Task: estimate the TM result for BaTiS3 (barium titanium sulfide) in No. 221.
Answer: volume 22 Å3/atom
As measured, BaTiS3 (P63/mmc) has a volume of 22.92 Å³/atom (diffraction).

Q: What does DFT-PBEsol give for Mn3Co4Si in P4/mmm?
A: The volume is 11 Å3/atom.

Q: What does DFT-PBEsol give for InAuGeSe2S2 in No. 5?
A: The volume is 24 Å3/atom.

Q: What does DFT-PBEsol give for Ta3Ti4Nb2 in No. 164?
A: The volume is 17 Å3/atom.

Task: estimate the DFT-PBEsol result for V3CoP4 in No. 6.
Answer: volume 13 Å3/atom

Task: estimate the optB88-vdW result for CaMgIn2Al in I-4m2.
Answer: volume 26 Å3/atom

Q: What does DFT (r2SCAN) give for Ta2AgNaN4 in No. 1 (at 4 GPa)?
A: The volume is 15 Å3/atom.

Task: estimate the PET-OMat-S (machine-learned potential) result for ordered In0.5Ga0.5BP2 in No. 5 (C2 order).
Answer: volume 17 Å3/atom

Q: What does PET-OMat-S (machine-learned potential) give for Cu2Ag2Ni3 in No. 12?
A: The volume is 13 Å3/atom.

Task: estimate the DFT-PBEsol result for ordered Ag2Te0.5Se2.5 in No. 87.
Answer: volume 21 Å3/atom

Task: estimate the PET-OMat-S (machine-learned potential) result for Ni2Co3Mn3 in No. 71.
Answer: volume 12 Å3/atom

Task: estimate the DFT (LDA) result for WV3Ta2 in No. 166 (-1% biaxial strain in the (11-20) plane).
Answer: volume 15 Å3/atom

Task: estimate the DFT (r2SCAN) result for Ba3SiSe in No. 74.
Answer: volume 44 Å3/atom

Q: What does DFT (r2SCAN) give for ZrTi3Si2 in Fmm2?
A: The volume is 16 Å3/atom.

Task: estimate the r2SCAN+rVV10 result for C4H5NO4S in No. 2.
Answer: volume 10 Å3/atom
Measurements on it find a volume of 10.29 Å³/atom (150 K, diffraction).

Task: estimate the r2SCAN+D3(BJ) result for 1T-zirconium ditelluride in No. 164.
Answer: volume 31 Å3/atom